Calculated properties

PBEsol run on ScGaB₂O₆ (R3̄) finished: V/N = 9.3 Å3/atom
TM run on BaNiPb3 (I4mm), on the lattice of BaNiSn3 finished: density of states within about 0.2 eV of the Fermi energy = 0.348 states/eV per atom
SOGGA11 run on NaCuMnSe₂ (Cm) finished: magnetization M = 0.00 μ_B/atom
PET-OMat-S (machine-learned potential) run on NiIr₂Cu₂₁ (P2/m) finished: shear modulus (VRH average) = 51.72 GPa, aggregate Young's modulus Y (VRH) = 139.8 GPa, isotropic Poisson ratio (VRH) = 0.351, polycrystalline longitudinal elastic wave velocity vl = 4.703 km/s, shear sound speed (polycrystalline) = 2.251 km/s, Debye temperature ΘD from the average sound velocity = 328.7 K
PBEsol+DMFT run on Li₂Cu₂O₃ (I4₁/amd) finished: largest local d moment surviving at long times in the paramagnet = 0.821 μB, maximum equal-time d-shell moment = 0.933 μB
LDA run on Ru₂FeAl (Fm3̄m), biaxial ε∥ = +1.6%, (110) plane (remark: not the ground state) finished: local orbital moment on the most magnetic species = 0.082 μB, strain energy Es = 9.320 meV per atom, average in-plane normal stress (+ tensile, − compressive) = 7.197 GPa
PBEsol run on CaAl₂Sb₂ (R3̄m) finished: formation energy = -0.39 eV/atom
PBEsol+SOC run on TiSi (P213), on the lattice of MnSi finished: density of states within about 0.2 eV of the Fermi energy = 0.735 states/eV per atom
rev-vdW-DF2 run on In₆Te₂Se₃S (P3m1) finished: elastic stiffness c44 = 10.31 GPa, isotropic Poisson ratio (VRH) = 0.261
rSCAN run on Ta₈Pt (I4/mmm) (remark: doubtful: it includes the strain energy of another functional's geometry) finished: formation energy = -0.21 eV/atom
HSE06 run on H₄MnAs₃NS₆ (R3) finished: computed electronic band gap = 2.97 eV; vs measured: band gap 2.08 eV (optical absorption edge)
r²SCAN run on CsSrH3 (Pm-3m) (remark: without LO-TO splitting) finished: highest Γ-point phonon frequency = 1046 1/cm